1. CaHgOCl2 (C2/m): r2SCAN+rVV10 formation energy -1.86 eV per atom
2. Ni2TaTe3 (P2_1/m): r2SCAN+rVV10 formation energy -0.27 eV per atom
3. Tl2HgGeTe4 (I-42m): r2SCAN+rVV10 volume 31.6 Å³ per atom; vs measured: volume 30.85 Å³/atom (175 K, diffraction)
4. HgWO4 (C2/c): r2SCAN highest vibration at Γ, without the longitudinal shift 938 cm⁻¹, strongest Raman line between 120 and 400 cm⁻¹ 189 cm⁻¹, scattering efficiency of the strongest Raman line between 120 and 400 cm⁻¹ 279.7 10⁻⁹ per cm and steradian, scattering efficiency of all the Raman lines between 120 and 400 cm⁻¹, longitudinal ones aside 988.5 10⁻⁹ per cm and steradian, share of the strongest Raman line between 120 and 400 cm⁻¹ in the spectrum's area 10 %; vs measured: highest zone-centre phonon 924 cm⁻¹ (powder, Raman scattering at ambient pressure)
5. LiSc2NiC4 (Immm): r2SCAN highest vibration at Γ, without the longitudinal shift 1370 cm⁻¹, lowest optical vibration 207 cm⁻¹, root-mean-square frequency of the vibrations 524 cm⁻¹
6. Nb11Pt5 (I-42m): r2SCAN, from the Fermi surface mean plasma frequency 2.16 eV
7. Ag2CrO4 (Pnma): r2SCAN+rVV10 volume 13.4 Å³ per atom; vs measured: volume 13.99 Å³/atom (diffraction)
8. Li2PdCu2 (R-3m): PBEsol volume 12.7 Å³ per atom